Pb2ZrTiO6 (P4mm, tetragonal)
functional: PBEsol
computed minimum vertical band gap: 2.797 eV

GeSb2S2Te2 (R3m), +2% biaxial strain in the (0001) plane
functional: HSE06
computed minimum vertical band gap: 0.830 eV

GaAl2AsSb2 (P3m1), -2.25% biaxial strain in the (0001) plane
functional: LDA
computed minimum vertical band gap: 0.391 eV

Al4PAs3 (R3m, rhombohedral), (0001) plane strained biaxially by +3%, remaining dimensions unchanged
functional: LDA
computed minimum vertical band gap: 1.570 eV

SrZrO3 (P4mm)
functional: revPBE
computed minimum vertical band gap: 3.751 eV

Ga2ScAlO6 (R3, rhombohedral)
functional: PBEsol
computed minimum vertical band gap: 4.033 eV

GaAl3PSbAs2 (Amm2, orthorhombic), +2.4% isotropic strain within the (001) plane
functional: PBE
computed minimum vertical band gap: 0.612 eV

TiZrO4 (P-4m2, tetragonal), external pressure of 4 GPa
functional: LDA
computed minimum vertical band gap: 2.409 eV
observed: TiZrO4 (alloy, Pbcn) at ambient pressure: band gap 3.65 eV (diffuse reflectance at room temperature)

MgCdZn2O4 (P3m1, trigonal), +1.5% isotropic strain within the (11-20) plane
functional: PBE0@PBE
computed minimum vertical band gap: 2.699 eV

GeSi5C6 (P3m1, trigonal), under uniaxial strain of +3% in the [11-20] direction, other dimensions fixed
functional: GFN1-xTB (tight binding)
computed minimum vertical band gap: 2.969 eV

3C-SiC, (111) plane strained biaxially by +2%, remaining dimensions unchanged
functional: GW (G0W0@LDA)
computed minimum vertical band gap: 5.479 eV
observed: unstrained SiC (3C, F-43m): smallest direct gap 5.8 eV (X5v-X1c critical point transition, assigned with band calculation, reflectivity)

Hf2SSe3 (P3m1, trigonal)
functional: GW (G0W0@LDA)
computed minimum vertical band gap: 1.822 eV
observed: Hf2SSe3 (alloy, P-3m1): band gap 1.35 eV (300 K, optical absorption edge)

InGaO3 (R32, rhombohedral)
functional: mBJ
computed minimum vertical band gap: 3.792 eV
observed: InGaO3 (β-Ga2O3 type, C2/m): band gap 3.3 eV (approximate)

In2Ga2SSe3 (P3m1, trigonal), -2% isotropic strain within the (0001) plane
functional: PBE+D3(BJ)
computed minimum vertical band gap: 0.905 eV

Ge2BiSbTe5 (R3m, rhombohedral)
functional: r²SCAN
computed minimum vertical band gap: 0.321 eV

GeSb2Se2Te2, sheet, -1% uniaxial strain in its plane, at right angles to a shortest lattice vector
functional: rVV10
computed minimum vertical band gap: 0.519 eV

MgCdS2 (P3m1, trigonal)
functional: PBEsol
computed minimum vertical band gap: 1.736 eV

CdZnS2 (R3m, rhombohedral), -2% isotropic strain within the (0001) plane
functional: AM05
computed minimum vertical band gap: 1.335 eV

Y6ScInN8 (C2/m, monoclinic)
functional: PBE
computed minimum vertical band gap: 0.761 eV

B2S2Te (I41md), -2.4% uniaxial strain along [110]
functional: HSE06
computed minimum vertical band gap: 2.598 eV

CuNbO3 (R-3c, rhombohedral)
functional: PBEsol
computed minimum vertical band gap: 0.397 eV
observed: CuNbO3 (C2/m): smallest direct gap 2.09 eV (powder, diffuse reflectance)

GaSc5N6 (P-6m2)
functional: r²SCAN
computed minimum vertical band gap: 1.925 eV

Tl2O, sheet
functional: r²SCAN
computed minimum vertical band gap: 1.264 eV

GaAl4P3As2 (Imm2, orthorhombic), (001) plane strained biaxially by +3%, remaining dimensions unchanged
functional: PBE0@PBE
computed minimum vertical band gap: 2.860 eV